Simulation summary

We ran LDA on SnGeSe$_4$ in P$\bar{4}$2c (remark: doubtful: it relaxed to a cell whose proportions differ from the given one's by over 8%) and found that its cell volume per atom is 27 Å^3/atom. When W$_2$RuCu in P4/mmm is calculated with PBEsol, the lowest ω$_{opt}$(Γ) (< 0 if imaginary) is 126.5 cm-1. We ran PBEsol on WMoAuAl$_5$ in Pmm2 and found that its enthalpy of formation is -0.3 eV atom⁻¹. We ran r2SCAN on Tl$_2$HCl in P4/mmm and found that its enthalpy of formation is -0.3 eV atom⁻¹. When Sn$_2$Si$_5$C$_6$Ge in R3m (at a pressure of 7.5 GPa) is calculated with r2SCAN, the mean density of states in a window of roughly ±0.4 eV centred on E$_F$ is 0.090 states/eV per atom. We ran PBEsol on TiMoRu$_2$ in P4/mmm (biaxially strained by +0.8% in the (100) plane) and found that its ⟨v$_F$⟩ is 4.325 10⁵ m/s, its strain energy is 2.460 meV/atom and its average in-plane stress (σ$_{xx}$ + σ$_{yy}$)/2 (tensile > 0) is 3.693 GPa. We ran HSE06 on LiY2Cu2 in P4/mbm and found that its cell volume per atom is 22 Å^3/atom. When Sr$_3$ZnBi$_2$O$_9$ in P$\bar{3}$m1 is calculated with PBEsol, the enthalpy of formation is -1.8 eV atom⁻¹. When Co$_7$Ni$_5$ in Pmm2 (under uniaxial strain of +2% in the [001] direction) is calculated with HSE06 (remark: doubtful: the cell isn't fully relaxed), the mean density of states in a window of roughly ±0.4 eV centred on E$_F$ is 0.324 states/eV per atom, the degree of spin polarisation around E$_F$ is -31.32 %, the highest spin moment of any atom is 2.261 μ_B, the strain energy is -22.99 meV/atom and the tension-positive uniaxial stress is 0.174 GPa. We ran r2SCAN on In$_4$Al$_2$Sb$_3$As$_3$ in P$\bar{4}$m2 (biaxially strained by -2.4% in the (001) plane) and found that its a-axis lattice constant is 4.275 angstrom, its unit cell dimension c is 19.07 angstrom, its density ρ is 5.257 g/cc, its nearest-neighbor distance averaged over all atoms is 2.622 angstrom, its minimum first-shell distance around Sb is 2.642 angstrom and its longest Sb–X distance (X = first-shell neighbor) is 2.779 angstrom. We ran r2SCAN on TaMn$_4$Al$_3$ in P4/mmm (remark: doubtful: the cell is unstable against strain in DFT) and found that its elastic constant C$_{11}$ is -70.06 GPa, its elastic constant C$_{12}$ is -126.8 GPa, its elastic constant C$_{13}$ is 53.78 GPa, its elastic constant C$_{33}$ is 245.9 GPa and its elastic constant C$_{44}$ is 105.0 GPa. We ran PET-OMat-S+D3(BJ) (machine-learned potential) on Hg$_6$S$_5$Te in C2 and found that its lowest ω$_{opt}$(Γ) (< 0 if imaginary) is 13.27 cm-1. We ran rev-vdW-DF2 on ZrCu$_3$S$_4$ in P$\bar{4}$3m (under biaxial strain of -1.5% in the (001) plane, other dimensions fixed) and found that its calculated VBM–CBM gap is 0.0 eV. When Co3Pd5 in P4/mmm is calculated with r2SCAN, the cell volume per atom is 14 Å^3/atom. When K2PbMo2O8 in R-3m is calculated with OFR2 (remark: doubtful), the average electron effective mass is 1.53 m_0. When Zn8SeTe7 in Pmm2 (+1.2% shear strain between [100] and [001]) is calculated with r2SCAN (remark: doubtful), the extinction coefficient at 589 nm is 0.129 and the extinction coefficient at 193 nm is 2.252. When Sc6ZnS2 in P-6 is calculated with r2SCAN, the cell volume per atom is 19 Å^3/atom. We ran r2SCAN on LaMoN3 in P21/m (-2% biaxial strain in the (001) plane) (remark: doubtful) and found that its hole effective mass m$_h$* harmonically averaged over directions is 1.347 m_0. When Ba2N6BrCl in Pm is calculated with HSE06, the a-axis lattice constant is 5.664 angstrom, the unit cell dimension b is 4.553 angstrom, the unit cell dimension c is 8.038 angstrom, the density ρ is 3.870 g/cc, the nearest-neighbor distance averaged over all atoms is 1.936 angstrom and the conventional unit-cell parameter β is 101.1 deg. We ran rev-vdW-DF2 on RhSeSO$_8$ in Cm (at a pressure of 8 GPa) and found that its a-axis lattice constant is 9.161 angstrom, its unit cell dimension b is 5.853 angstrom, its unit cell dimension c is 4.673 angstrom, its density ρ is 4.635 g/cc, its nearest-neighbor distance averaged over all atoms is 1.615 angstrom and its minimum first-shell distance around O is 1.422 angstrom. When Hf$_2$PtNiSi$_4$ in Pm (biaxially strained by -1.5% in the (001) plane) is calculated with AM05, the calculated VBM–CBM gap is 0.0 eV. When Gd$_3$O$_2$F$_4$ in I4/mmm is calculated with r2SCAN, the mean density of states in a window of roughly ±0.2 eV centred on E$_F$ is 0.405 states/eV per atom, the degree of spin polarisation around E$_F$ is -66.12 %, the Hill shear modulus is 70.52 GPa, the VRH-averaged elastic modulus E is 180.5 GPa, the elastic constant C$_{11}$ is 211.2 GPa and the elastic constant C$_{12}$ is 66.71 GPa. We ran PBEsol+U on PrNiSi in P4/nmm (remark: doubtful: the run may have ended in a false, metastable or unconverged electronic or spin state) and found that its total magnetic moment per atom is 0.9 μB/atom. When BaAgBi in P6$_3$/mmc is calculated with r2SCAN, the elastic constant C$_{44}$ is 22.23 GPa, the ν (Hill average) is 0.235, the isotropic aggregate V$_P$ is 3.088 km s⁻¹, the transverse wave speed c$_T$ in a polycrystalline solid is 1.817 km s⁻¹ and the Θ$_D$ (elastic) is 185.7 K. As measured, it has a Debye temperature of 173 K (single crystal, calorimetric, low-temperature Cp/T fit with T^3 and T^5 terms).